Calculated properties

[RPBE] ordered Sn0.5Ge0.5O2 (space group Cmmm), (0 1 0) face, 6.6 Å slab (remark: doubtful: it includes the strain energy of another functional's geometry): specific surface energy = 0.57 J m⁻²
[PBEsol] ordered Sn0.75Ge0.25S, two-dimensional crystal: alloy formation energy referenced to the corresponding GeS and SnS sheets = 4.980 meV atom⁻¹
[rSCAN] α-quartz germanium dioxide (space group P3_221), neutral Li_i defect, cell size N_atoms = 27: calculated width of the largest electronic gap close to EF = 3.769 eV, calculated electronic gap between occupied and empty levels = 0.000 eV; vs observed: undoped GeO2 (hexagonal, quartz type, P3121): band gap = 6.6 eV
[PBEsol] Ti4C3N (space group R-3m), (11-20) face, 6.0 Å slab: mean nearest-neighbor separation = 1.996 Å, film thickness t from the outermost nuclear positions = 4.503 Å, smallest interatomic separation = 1.968 Å
[PBE] WMoN (space group Imma), (1 1 0) face, 7.4 Å slab (remark: doubtful: it includes the strain energy of another functional's geometry): specific surface energy = 2.67 J m⁻²
[PBE] B1 hafnium carbide, (0 0 1) face, 4.7 Å slab (remark: doubtful): work function φ = 3.05 eV; vs observed: HfC (Fm-3m): work function = 4.63 eV
[LDA] rutile titanium dioxide (space group P4_2/mnm), (0 0 1) face, 14.6 Å slab: mean nearest-neighbor separation = 1.812 Å, film thickness t from the outermost nuclear positions = 13.32 Å, smallest interatomic separation = 1.762 Å
[PBEsol] Zn2CdSSe2 (space group P1): conduction-band effective mass = 0.10 m_e
[PBEsol] InVC2 (space group P6_3mc): calculated direct band gap = 1.315 eV
[LDA] SnGeSi4 (space group C222_1): volume = 22.1 Å³ per atom
[LAK] cesium tin(IV) iodide (space group Fm-3m), (1 1 1) face, 20.9 Å slab (remark: doubtful: it includes the strain energy of another functional's geometry): specific surface energy = 0.09 J m⁻²
[PBE+D4] 4H-silicon carbide (space group P6_3mc), (10-10) face, H-terminated 10.7 Å slab: calculated energy gap = 2.79 eV; vs observed: bulk SiC (4H, P63mc): band gap = 3.3 eV
[PBEsol] SnGeSi6O16 (space group Immm): volume = 8.6 Å³ per atom
[PBEsol] Zn6S4SeTe (space group P3m1), Al substituting for Zn (site 5 of 6), 16.7% Al (remark: doubtful): total spin magnetic moment of the cell = 0.210 μB, maximum site-projected spin moment = 0.031 μB
[PET-OMAD-S (machine-learned potential)] Sc2ZnS4 (space group Fd-3m): volume = 20.1 Å³ per atom
[PET-OMat-S (machine-learned potential)] magnesium silicon arsenide (space group P3m1), (11-20) face, 8.0 Å slab: specific surface energy = 0.26 J m⁻²
[PBE] InBP2 (space group R3m), (11-20) face, 7.4 Å slab: conduction band minimum below the vacuum level = 4.40 eV
[PBE] InGaScAlO6 (space group Cm): ⟨ε∞⟩ = 4.011, zero-frequency electronic refractive index (directional average) = 2.003
[PET-OMat-S (machine-learned potential)] WCr2P3 (space group P-6m2), neutral P_Cr defect, 24-atom cell, chemical potentials of the pure elements: energy of formation = 3.37 eV
[PBEsol] ordered Ga0.2Al0.8As (space group Imm2): a = 4.023 Å, b = 20.10 Å, unit cell dimension c = 5.683 Å, D_calc = 3.991 g/cm3, mean nearest-neighbor separation = 2.461 Å, smallest interatomic separation = 2.459 Å
[HSE06+D3(BJ)-ATM] ScGaAl2N4 (space group Pm), neutral Vac_N defect (next to 1 Al, 1 Ga and 2 Sc), biaxially strained by +3% in the (010) plane ({11-20} in parent hexagonal indices), supercell of 32 atoms: calculated width of the largest electronic gap close to EF = 1.399 eV, calculated electronic gap between occupied and empty levels = 1.091 eV, total spin magnetic moment of the cell = 1 μB, maximum site-projected spin moment = 0.081 μB
[HSEsol] TiSiC2 (space group Cm), As_C defect (site 3 of 10), sublattice concentration 1/20: calculated electronic gap between occupied and empty levels = 0.628 eV, total spin magnetic moment of the cell = 1 μB, maximum site-projected spin moment = 0.112 μB
[PBEsol] Mg2BeZn2S5 (space group R3m), Cl substituting for S (next to 1 Be and 3 Zn), 1 in 20 (remark: doubtful): total spin magnetic moment of the cell = 0.329 μB, maximum site-projected spin moment = 0.016 μB
[revPBE] cobalt antimony sulfide (space group P2_13), neutral Vac_S defect, cell size N_atoms = 24: calculated electronic gap between occupied and empty levels = 0.131 eV